Simulation summary

Compound	Space group	Functional	Result	measured
In2UBr4F2	C2/m, #12	r²SCAN+rVV10	site-projected magnetic moment of U 1.57 Bohr magnetons; site-projected magnetic moment of F -0.04 Bohr magnetons	-
TlCdUCl6	P-31c, #163	r²SCAN+U	site-projected magnetic moment of U 2.72 Bohr magnetons	-
Li2Tl2IrO6	C2/m, #12	r²SCAN	site-projected magnetic moment of Ir 0.50 Bohr magnetons	-
MnRh2As	Immm, #71	r²SCAN	site-projected magnetic moment of Mn 3.88 Bohr magnetons; site-projected magnetic moment of Rh 0.21 Bohr magnetons	-
Cs3Na2CuF9	P-3m1, #164	r²SCAN	site-projected magnetic moment of Cu 1.11 Bohr magnetons	-
Ag3CrTi3S8	R-3m	r²SCAN	site-projected magnetic moment of Cr 2.67 Bohr magnetons; site-projected magnetic moment of Ti -0.48 Bohr magnetons	-
VCr2Mn3	P4/mmm, #123	r²SCAN	site-projected magnetic moment of V -2.07 Bohr magnetons; site-projected magnetic moment of Cr -2.93 Bohr magnetons	-
Fe4CoB2P	I4/mcm	r²SCAN	site-projected magnetic moment of Fe 2.12 Bohr magnetons; site-projected magnetic moment of Co 1.32 Bohr magnetons; site-projected magnetic moment of B -0.08 Bohr magnetons; site-projected magnetic moment of P -0.07 Bohr magnetons	-
RbBeTiTe3	P21/m, #11	r²SCAN+rVV10	site-projected magnetic moment of Ti 0.91 Bohr magnetons	-
YbCmV2O8	I-4m2, #119	r²SCAN	site-projected magnetic moment of Yb -0.93 Bohr magnetons; local magnetic moment on Cm 6.37 Bohr magnetons	-
KNiInCl6	P312, #149	r²SCAN+U+rVV10	site-projected magnetic moment of Ni 1.69 Bohr magnetons; site-projected magnetic moment of Cl 0.04 Bohr magnetons	-
C13H9CoNO5	C2/c, #15	r²SCAN+rVV10	site-projected magnetic moment of Co 2.55 Bohr magnetons	-
La4GeBiN	Cmcm, #63	r²SCAN+rVV10	site-projected magnetic moment of Ge -0.04 Bohr magnetons	-
Na2MoCl6	R-3, #148	r²SCAN+U+rVV10	site-projected magnetic moment of Mo 1.46 Bohr magnetons	-
VCr2Pd9	P4/mmm, #123	r²SCAN	site-projected magnetic moment of V 1.66 Bohr magnetons	-
Ti2MoCo	P4/mmm, #123	r²SCAN	site-projected magnetic moment of Ti -0.26 Bohr magnetons; site-projected magnetic moment of Mo 0.15 Bohr magnetons; site-projected magnetic moment of Co 1.08 Bohr magnetons	-
Na3PdO4	P2/c, #13	r²SCAN	site-projected magnetic moment of Pd 0.26 Bohr magnetons	-
RbMnPaSe3	Cmcm, #63	r²SCAN+rVV10	site-projected magnetic moment of Mn 3.84 Bohr magnetons; site-projected magnetic moment of Pa -1.04 Bohr magnetons	-
K2CoSi3O8	P1	r²SCAN+U	site-projected magnetic moment of Co 2.51 Bohr magnetons	-
CeHICl	P63mc, #186	r²SCAN+rVV10	site-projected magnetic moment of Ce 0.94 Bohr magnetons	-
Ba6PtIn2	P21/c, #14	r²SCAN	site-projected magnetic moment of Pt 0.03 Bohr magnetons; site-projected magnetic moment of In 0.31 Bohr magnetons	-
InGaUCl6	P-31c	r²SCAN+U	site-projected magnetic moment of U 1.89 Bohr magnetons	-
K2NiNp3O12	P-1, #2	r²SCAN+U	site-projected magnetic moment of Ni 1.67 Bohr magnetons	-
HfCo4Zn	F-43m, #216	r²SCAN	site-projected magnetic moment of Hf -0.33 Bohr magnetons; site-projected magnetic moment of Co 1.67 Bohr magnetons; site-projected magnetic moment of Zn -0.04 Bohr magnetons	-
Mg2Ru2Ge	P4/mbm, #127	r²SCAN	site-projected magnetic moment of Ru 0.30 Bohr magnetons	-
La3MnSi2	Pnma, #62	r²SCAN	site-projected magnetic moment of Mn 3.63 Bohr magnetons	-
Co2FeSi	P4/mmm, #123	r²SCAN	site-projected magnetic moment of Co 1.52 Bohr magnetons; site-projected magnetic moment of Fe 3.08 Bohr magnetons	Co2FeSi (L2_1 full Heusler, Fm-3m): ordered moment = 1.2 μB (for Co, 300 K, XMCD at L2), ordered moment = 2.6 μB (for Fe, 300 K, XMCD at L2)
Rb2CuMnS4	Fddd, #70	r²SCAN+rVV10	site-projected magnetic moment of Cu -0.09 Bohr magnetons; site-projected magnetic moment of Mn 2.11 Bohr magnetons; site-projected magnetic moment of S -0.04 Bohr magnetons	-
Ag2CdGaF8	P2/m, #10	r²SCAN	site-projected magnetic moment of Ag 0.33 Bohr magnetons	-
Y10RuZn3	P63/mmc, #194	r²SCAN	site-projected magnetic moment of Ru -0.06 Bohr magnetons	-
Cs2NaCeCl6	Fm-3m, #225	r²SCAN+U	site-projected magnetic moment of Ce 0.99 Bohr magnetons	-
V3Mn3Si2	R32, #155	r²SCAN	site-projected magnetic moment of V -0.76 Bohr magnetons; site-projected magnetic moment of Mn 1.86 Bohr magnetons; site-projected magnetic moment of Si -0.05 Bohr magnetons	-